Task: estimate the r²SCAN+U+rVV10 result for LiAlTiO<sub>4</sub> (Imma).
Answer: volume 9.7 Å³ per atom

Q: What does r²SCAN+rVV10 give for AgZn3GaS5 (P1)?
A: The volume is 20.1 Å³ per atom.

Q: What does r2SCAN give for SrTi<sub>2</sub>Nb<sub>2</sub>O<sub>6</sub> (P4/mmm)?
A: The volume is 12.2 Å³ per atom.

In experiments on KLaTe2 (R-3m), the volume is 38.36 Å³/atom (diffraction).
Task: estimate the r2SCAN result for KLaTe<sub>2</sub> (R-3m).
Answer: volume 39.3 Å³ per atom

When Ca2N (R-3m) is measured, the volume is 24.02 Å³/atom (298 K, diffraction).
Q: What does r2SCAN give for dicalcium nitride (R-3m)?
A: The volume is 24.0 Å³ per atom.

Q: What does r2SCAN give for Rb2RuO4 (Pnma)?
A: The volume is 19.9 Å³ per atom.

Task: estimate the r2SCAN result for KAg3Cd2 (Cmcm).
Answer: volume 25.2 Å³ per atom

Task: estimate the r2SCAN result for La<sub>6</sub>OsO<sub>12</sub> (R-3).
Answer: volume 16.0 Å³ per atom

Q: What does r2SCAN give for Sr<sub>2</sub>Fe<sub>3</sub>O<sub>3</sub>Se<sub>2</sub> (Pbam)?
A: The volume is 15.8 Å³ per atom.

Task: estimate the r²SCAN+rVV10 result for TeSe<sub>2</sub> (C2).
Answer: volume 28.8 Å³ per atom

Q: What does r²SCAN+U give for YMnW<sub>2</sub>O<sub>8</sub> (P-1)?
A: The volume is 12.2 Å³ per atom.

Q: What does r2SCAN give for Er<sub>2</sub>GeSi<sub>2</sub> (Immm)?
A: The volume is 20.0 Å³ per atom.

Task: estimate the r2SCAN result for HfNiAl (P-62m).
Answer: volume 15.4 Å³ per atom

Task: estimate the r2SCAN result for FeBe5 (F-43m).
Answer: volume 8.4 Å³ per atom

Task: estimate the r2SCAN result for PtAu<sub>7</sub> (Fm-3m).
Answer: volume 17.2 Å³ per atom

Experiment gives SrAg (Pnma) a volume of 31.64 Å³/atom (diffraction).
Q: What does r2SCAN give for SrAg (Pnma)?
A: The volume is 31.6 Å³ per atom.